Pt4Se3S5 (Pm, monoclinic) by optB88-vdW (remark: doubtful: the gap is so narrow that the bands may be inverted) => CBM effective mass 0.24 mₑ
LiAgZn2 (Fm-3m, cubic) by HISS => calculated E_gap 0.0 eV
ScCuMnGe2 (I-4m2, tetragonal) by DFT-PBEsol => magnetic moment 0.6 μB/atom
Cd2SePo (I-42d, tetragonal) by vdW-DF2 => maximum zone-centre phonon frequency ω_max of the modelled cell 151.4 cm-1
Mo2SSeTe2 (P3m1, trigonal) by HSE06+D3(BJ) => V/N 20 A^3/atom
SnTeSe4 (C2/m, monoclinic) by PET-OMat-S+D3(BJ) (machine-learned potential) => Voigt–Reuss–Hill shear modulus 17.66 GPa, modulus of elasticity (Hill average) 45.27 GPa, Poisson's ratio (Hill) 0.282
Ti2GaGe3 (Amm2, orthorhombic), (001)-plane biaxial strain: +2.4%, cell clamped out of plane by DFT-r2SCAN => average nearest-neighbor distance 2.659 Å, min. Ge–1NN distance 2.621 Å, d_max from Ge to its first coordination shell 3.250 Å
GaAl3N4 (P-4m2, tetragonal), -1.2% (001) biaxial strain by sX-LDA => calculated minimum direct energy gap 4.364 eV [experiment: GaAl3N4 (alloy, P63mc): band gap = 5.2 eV (film, doped, 295 K, photoluminescence)]